Calculated properties

According to GGA-PBEsol, LuCuGe (space group P63mc) has a formation energy from the elements of -0.69 eV atom⁻¹.
At the MS-B86bl level, beryllium magnesium selenide (BeMg3Se4) (space group I-42m) shows a formation energy from the elements of -1.14 eV atom⁻¹.
At the optB88-vdW level, potassium tantalum niobium oxide (K2TaNbO6) (space group R3) shows a mean atomic volume of 15.3 A^3/atom.
At the rVV10 level, RuOI2 (space group Immm) shows a frequency of the lowest Γ-point optical mode (negative values denote imaginary frequencies) of 61.90 cm-1.
According to r²SCAN, MnZnCo2Se4 (space group P-42m) (remark: doubtful: the cells may be in different spin or electronic states, so their differences needn't come from the stated change) has a mean atomic volume of 22.9 A^3/atom.
According to RPA@r2SCAN, Sr2AsPS6 (space group R3) (remark: doubtful: it includes the strain energy of another functional's geometry) has a formation energy from the elements of -1.19 eV atom⁻¹.
According to HSE, IrAgCu2 intermetallic (space group P4/mmm) (P = 2.5 GPa) (remark: without LO-TO splitting) has a top zone-centre optical mode of 223 cm-1.
Experimentally, unstrained ZnTe (F-43m) has a volume of 28.22 Å³/atom (diffraction). According to bond-order (force field), zinc telluride ((001) plane strained biaxially by -0.5%) has a mean atomic volume of 27.3 A^3/atom.
As measured, BeTe (F-43m) has a cohesive energy of 661 kJ/mol (heats of formation). According to AFQMC, B3 beryllium telluride has a cohesive energy per atom of 3.490 eV atom⁻¹.
According to MACE-MPA-0 (machine-learned potential), MgAlGaSnAs4 (space group I-4) has a frequency of the lowest Γ-point optical mode (negative values denote imaginary frequencies) of 72.25 cm-1.
According to SevenNet-0 (machine-learned potential), SrPtGe2Si (space group I4mm) has a formation energy from the elements of -0.66 eV atom⁻¹.
At the HSE level, HgBe2S2Te (space group P3m1) shows a mean atomic volume of 20.6 A^3/atom.
At the MACE-MPA-0 (machine-learned potential) level, Nb5WC3 (space group P3m1) shows a bulk modulus B of 239 GPa.
According to r2SCAN+D3(BJ), Hf3Se4Te2 (space group C2/m) (-4.5% biaxial strain in the (100) plane) has a mean atomic volume of 26.8 A^3/atom.
At the r²SCAN level, Cd2Zn2TeS3 (space group Cm) (remark: without LO-TO splitting) shows a top zone-centre optical mode of 302 cm-1.
According to r²SCAN, SnSi5 (space group P3m1) (+1.5% biaxial strain in the (0001) plane) has an out-of-plane strain normal to (0001) of -0.587 %.